DFT results

Mg2PtPb [No. 194] was studied in PET-OMat-S (machine-learned potential), where its average volume per atom equals 21 Å³/atom. Within optB88-vdW, ordered GaP0.25As0.25Sb0.5 [No. 8] ((001) biaxial strain, ε = -0.8%) is found to have an average volume per atom of 26 Å³/atom. YGaAl2N4 [No. 111] (-0.5% [001] uniaxial strain) was studied in DFT (PBEsol), where its average volume per atom equals 12 Å³/atom. rock-salt titanium monocarbide [No. 225] was studied in LAK, where its average volume per atom equals 10 Å³/atom. As measured, it has a volume of 10.13 Å³/atom (diffraction). Y3Sc4GaN8 [No. 47] (+2% [100] uniaxial strain) was studied in r2SCAN meta-GGA, where its average volume per atom equals 13 Å³/atom. Cd5ZnSSe5 [No. 6] was studied in DFT (PBE), where its average volume per atom equals 28 Å³/atom. Within DFT (PBE), ordered Sn0.5Ge0.5Sb2Se4 [No. 10] is found to have an average volume per atom of 26 Å³/atom. Within AM05, NiPO3 [No. 160] is found to have an average volume per atom of 11 Å³/atom. α-Mg3Bi2 [P-3m1] was studied in DFT (PBE), where its average volume per atom equals 29 Å³/atom. ordered Sn1.5Ge0.5C [No. 8] was studied in MACE-MPA-0 (machine-learned potential), where its average volume per atom equals 20 Å³/atom. CrFePt2P2 [No. 189] was studied in DFT (PBE), where its average volume per atom equals 14 Å³/atom. Within PET-MAD-S 1.6+D3(BJ) (machine-learned potential), titanium orthosilicate [No. 65] ((001) biaxial strain, ε = +1.5%) is found to have an average volume per atom of 9 Å³/atom. Ta2O5 [Cmmm] (-2.4% uniaxial strain along [001]) was studied in DFT (PBE), where its average volume per atom equals 14 Å³/atom. In the lab, unstrained Ta2O5 (Pmmm) shows a volume of 12.73 Å³/atom (diffraction). Within PET-OMat-S (machine-learned potential), anatase titania is found to have an average volume per atom of 12 Å³/atom. When it is measured, the volume is 11.36 Å³/atom (diffraction). Within r2SCAN meta-GGA, CdIn4As4S [R3m] is found to have an average volume per atom of 28 Å³/atom. Within r2SCAN meta-GGA, silicon carbide [No. 187] is found to have an average volume per atom of 11 Å³/atom. As measured, SiC (R3m) has a volume of 10.33 Å³/atom (diffraction). HfZrN2 [R-3m] was studied in DFT (PBEsol), where its average volume per atom equals 12 Å³/atom. KYS2 [No. 166] ((0001) biaxial strain, ε = +3%) was studied in DFT (PBE), where its average volume per atom equals 27 Å³/atom. Measurements on unstrained KYS2 (R-3m) find a volume of 25.54 Å³/atom (293 K, diffraction). Within DFT (PBEsol), HfSnO4 [No. 65] is found to have an average volume per atom of 12 Å³/atom. Within DFT (PBE), Co4Ta4Si7 [No. 139] is found to have an average volume per atom of 13 Å³/atom. Within PET-MAD-S 1.6 (machine-learned potential), YNi2P2 [I4/mmm] is found to have an average volume per atom of 14 Å³/atom. Zr2TiSiO8 [No. 65] (-2% [100] uniaxial strain) was studied in r2SCAN meta-GGA, where its average volume per atom equals 11 Å³/atom. Within r²SCAN+D3(BJ), trigonal selenium [No. 152] is found to have an average volume per atom of 27 Å³/atom. In experiments on Se (P3121), the volume is 26.10 Å³/atom (diffraction). Within DFT (PBE), rutile ferrous fluoride is found to have an average volume per atom of 12 Å³/atom. Experiment gives it a volume of 12.17 Å³/atom (diffraction). Ga2Al2GeO8 [No. 12] was studied in DFT (PBEsol), where its average volume per atom equals 10 Å³/atom. HfSi2O6 [C2] was studied in DFT (PBE), where its average volume per atom equals 16 Å³/atom. Within DFT (PBEsol), monoclinic hafnium dioxide [No. 14] is found to have an average volume per atom of 11 Å³/atom. As measured, HfO2 (P21/c) has a volume of 11.53 Å³/atom (diffraction). TiPt6Si6 [No. 191] (at a pressure of 10 GPa) was studied in DFT (PBEsol), where its average volume per atom equals 15 Å³/atom. wurtzite GaN [P63mc] (-1.5% biaxial strain in the (0001) plane) was studied in DFT (PBE), where its average volume per atom equals 12 Å³/atom. Measurements on unstrained GaN (P63mc) find a volume of 11.52 Å³/atom (diffraction). Ni3Sn4 [No. 12] was studied in DFT-LDA, where its average volume per atom equals 17 Å³/atom. Experiment gives Ni3Sn4 (C2/m) a volume of 17.86 Å³/atom (diffraction). Within PET-OMat-S (machine-learned potential), Re3B [No. 63] (+2% [010] uniaxial strain) is found to have an average volume per atom of 13 Å³/atom. Experimentally, unstrained Re3B (Cmcm) has a volume of 12.21 Å³/atom (diffraction). Within MACE-MPA-0+D3(BJ) (machine-learned potential), ordered In0.5Ga0.5P [No. 156] is found to have an average volume per atom of 23 Å³/atom.